Calculated properties

Crystal  Symmetry  Method  Theoretical energy band gap [eV]  experimental value
Ac1 Fe1 Ge2 O7  P3121, #152  r²SCAN+U  2.68  -
As2 In1 Te2 Y3  P3m1, #156  r2SCAN  0.00  -
C2 S2 Si3  P-4m2, #115  HSE06  1.07  -
LuCuSe2  C2/m  DD-r²SCANH with spin-orbit coupling  2.08  -
Na3 O12 S3 V1  R-3, #148  r2SCAN  0.79  -
In1 S2 Tl1  C2/c, #15  r²SCAN+rVV10  1.77  band gap = 2.23 eV (monoclinic layered, 300 K, optical measurements)
O7 Te1 V2  P212121, #19  HSE06  4.12  -
O12 P4 Sb1  P-1, #2  HSE06  3.35  -
O5 Sr1 Ti1 Zr1  C2/c, #15  r2SCAN  4.11  -
LBO (LiB3O5)  Pna21  HSE06  8.35  band gap = 7.75 eV (298 K, direct)
Ba3Sr3Sc2Ir2O12  R32  r2SCAN  2.64  -
Cu6 Mn1 Ta1  Fm-3m, #225  r2SCAN  0.00  -